First-principles data

BLYP predicts that Nb2VN3 (Immm) has a DOS near EF (about ±0.2 eV) of 0.595 states/eV per atom, an electron spin polarization in an energy window around EF of 37.14 % and a maximum local spin moment of 1.606 μ_B.
PBEsol gives KN3 (P4/mmm) (in the RbN3 lattice) an average electron effective mass of 0.72 m₀.
PET-OMAD-S (machine-learned potential) predicts that Sn2SiGe3 (P3m1) has a Voigt–Reuss–Hill shear modulus of 29.77 GPa, a Young's modulus (Voigt–Reuss–Hill average) of 75.74 GPa, an elastic constant C11 of 96.31 GPa, an elastic constant C12 of 39.57 GPa, an elastic constant C13 of 27.44 GPa and an elastic constant C33 of 117.2 GPa.
As measured, ZnS (P63mc) has a volume of 19.81 Å³/atom (diffraction). MACE-MPA-0+D3(BJ) (machine-learned potential) gives ZnS (P3m1) an average volume per atom of 19.5 Å³ per atom.
optB88-vdW gives SrO2 (I4/mmm) an average electron effective mass of 1.04 m₀.
Experiment gives TiO2 (P42/mnm) a bulk modulus of 210 GPa (rutile, 298 K). MACE-MPA-0 (machine-learned potential) gives rutile TiO2 (P42/mnm) a bulk modulus B0 of 199 GPa.
SevenNet-l3i5 (machine-learned potential) predicts that Mg2HgO3 (Immm) has a Voigt–Reuss–Hill shear modulus of 43.78 GPa and a Young's modulus (Voigt–Reuss–Hill average) of 119.3 GPa.
PBE0@PBE gives InGa2AlO6 (R3) a calculated direct band gap of 4.807 eV.